DFT results

According to PET-MAD-S 1.6 (machine-learned potential), V9Zr (P-6m2) has an enthalpy of formation of 0.35 eV/atom.
At the DFT-LDA level, Ba2BiTaO6 (Pmm2) (remark: doubtful: it includes the strain energy of another functional's geometry) shows an enthalpy of formation of -2.72 eV/atom.
According to rVV10, HgGeSe2 (P-6m2) has an enthalpy of formation of 0.03 eV/atom.
At the GGA-PBE level, NbZr2O6 (P-3m1) shows an enthalpy of formation of -2.98 eV/atom.
According to SevenNet-l3i5 (machine-learned potential), ZrN (zirconium nitride) (P63/mmc) has an enthalpy of formation of -1.37 eV/atom. In the lab, ZrN (Fm-3m) shows a formation enthalpy of -367.8 kJ/mol (powder, combustion calorimetry).
At the PET-OMAD-S (machine-learned potential) level, Sc2Ge2Te5 (P3m1) (P3m1 atomic arrangement with 36% mixed pairs) (remark: doubtful: it includes the strain energy of another functional's geometry) shows an enthalpy of formation of -0.67 eV/atom.
At the GGA-PBEsol level, Ge2Si (Cmcm) shows an enthalpy of formation of 0.03 eV/atom.
According to SCAN, K2AgRuF6 (Fm-3m) (remark: doubtful: it includes the strain energy of another functional's geometry) has an enthalpy of formation of -2.20 eV/atom.
At the DFT-LDA level, VCrB7C (Pm) (remark: doubtful: it includes the strain energy of another functional's geometry) shows an enthalpy of formation of -0.24 eV/atom.
According to SevenNet-l3i5+D3(BJ) (machine-learned potential), MoSeTe (P-6m2) has an enthalpy of formation of -0.48 eV/atom.
At the GGA-PBE level, PbGeAs2 (R3m) shows an enthalpy of formation of 0.15 eV/atom.
At the DFT-LDA level, TiAl (titanium aluminide) (P-6m2) shows an enthalpy of formation of -0.26 eV/atom. In experiments on TiAl (P4/mmm), the formation enthalpy is -80.2 kJ/mol, or -0.4156 eV/atom.
At the GGA-PBE level, C11b NbSi2 (I4/mmm) shows an enthalpy of formation of -0.46 eV/atom. Experimentally, NbSi2 (P6222) has a formation enthalpy of -138 kJ/mol (298 K).
At the DFT-LDA level, wurtzite indium phosphide (P63mc) shows an enthalpy of formation of -0.21 eV/atom. In experiments on InP (F-43m), the formation enthalpy is -88.7 kJ/mol (298 K).
According to r²SCAN+rVV10, PtMoSe4 (P2/m) (remark: doubtful: it includes the strain energy of another functional's geometry) has an enthalpy of formation of -0.32 eV/atom.
According to GGA-PBEsol, CsInHf2O6 (P4/mmm) (remark: doubtful: it includes the strain energy of another functional's geometry) has an enthalpy of formation of -2.43 eV/atom.